Computed values

compound  space group  system  experimental value  method  remark  result
Li2AgVO4  Pmn2_1  -  -  DFT-r2SCAN  -  largest spin moment on one atom 0.000 μB
Zr6Fe16GeSi6  Fm-3m  -  -  DFT-PBE  -  largest spin moment on one atom 0.870 μB
Rb3MnGe2O7  C2/c  -  -  PBE+U  -  largest spin moment on one atom 3.810 μB
Ca2Mg2Fe6O13  Pm  -  -  PBE+U  -  largest spin moment on one atom 4.260 μB
K2NaFe2F7  Ccce  -  -  DFT-r2SCAN  -  largest spin moment on one atom 3.670 μB
NaLaCrO4  P4/nmm  -  -  DFT-r2SCAN  -  largest spin moment on one atom 2.020 μB
Ca4V2O7  Cmce  -  -  PBE+U  -  largest spin moment on one atom 1.840 μB
lithium iron(II) phosphate  I-4  spin-polarized, FM  LiFePO4 (olivine, Pnma): ordered moment = 3.93 μB (single crystal, for Fe, 10 K, single-crystal neutron diffraction)  PBEsol+U  doubtful: the cell isn't fully relaxed  largest spin moment on one atom 3.354 μB
VWO5  Pmn2_1  -  -  DFT-PBE  doubtful  largest spin moment on one atom 0.791 μB
Sr3CoAlO6  R-3c  -  -  DFT-r2SCAN  -  largest spin moment on one atom 0.000 μB
Rb2Co4Zn2O7  P42/mnm  -  -  DFT-r2SCAN  -  largest spin moment on one atom 2.560 μB
Rb2NiSi2O6  C222_1  -  -  PBE+U  -  largest spin moment on one atom 1.790 μB
Mn2OSe  P-4m2  +2% (001) biaxial strain  -  DFT-PBEsol  -  largest spin moment on one atom 3.315 μB; energy relative to the unstrained cell 3.897 meV/atom; mean in-plane stress, positive in tension 2.030 GPa
Li2MnF6  P-31c  +1.5% uniaxial strain along [0001]  -  PBEsol+U  -  largest spin moment on one atom 2.857 μB
AgV2F7  C2/c  -  -  PBE+U  -  largest spin moment on one atom 1.910 μB
V2AlO4  I41/amd  -1.5% biaxial strain in the (001) plane  -  DFT (LDA)  -  largest spin moment on one atom 2.128 μB
A-gadolinium sesquioxide  -  -  -  DFT-PBEsol  -  largest spin moment on one atom 6.778 μB; energy relative to the C2/m structure 6.71 meV/atom
Mn3O2F4  Pmn2_1  -  -  DFT (LDA)  -  largest spin moment on one atom 3.596 μB
CeLaTe6  -  sheet, +1% biaxial strain in its plane  -  DFT-HSE06  -  largest spin moment on one atom 0.989 μB
NiHfO3  R3c  on the lattice of NiTiO3  -  revPBE  -  largest spin moment on one atom 1.414 μB
Mg8GdIn4  C2/m  -  -  PBE+U  -  largest spin moment on one atom 6.990 μB
C14 TaMn2  -  -  -  DFT-PBEsol  doubtful  largest spin moment on one atom 0.209 μB
trinickel tellurate  R3  (0001) biaxial strain, ε∥ = -3%, ε⊥ = 0  unstrained Ni3TeO6 (R3): ordered moment = 1.93 μB (for Ni, 1.5 K, neutron powder diffraction)  DFT-PBEsol  -  largest spin moment on one atom 1.429 μB; energy relative to the unstrained cell 28.47 meV/atom; mean in-plane stress, positive in tension -15.41 GPa
LiMnF3  P6_322  -  -  DFT-PBE  not the ground state  largest spin moment on one atom 4.591 μB; energy relative to the Pccn structure 6.67 meV/atom
CsLiCrO3  Cmcm  -  -  PBE+U  -  largest spin moment on one atom 2.040 μB
KSrFeO3  Cmce  -  -  PBE+U  -  largest spin moment on one atom 4.110 μB
RbNa7Ni2O6  C2/m  -  -  PBE+U  -  largest spin moment on one atom 1.630 μB
VSSe  -  sheet  -  DFT-HSE06  -  largest spin moment on one atom 1.233 μB
NiTe2V2O10  P-1  -  -  DFT-r2SCAN  -  largest spin moment on one atom 1.670 μB
Nb2Ni12P7  P-6  -  -  DFT-PBE  -  largest spin moment on one atom 0.000 μB
Ba2CuCrF8  Fmmm  +1.5% biaxial strain in the (100) plane  -  DFT-PBE  -  largest spin moment on one atom 3.445 μB; energy relative to the unstrained cell 1.765 meV/atom; mean in-plane stress, positive in tension 1.334 GPa
WCrO6  P4/mmm  -1% (001) biaxial strain  -  DFT-PBE  doubtful  largest spin moment on one atom 0.098 μB; energy relative to the unstrained cell 4.801 meV/atom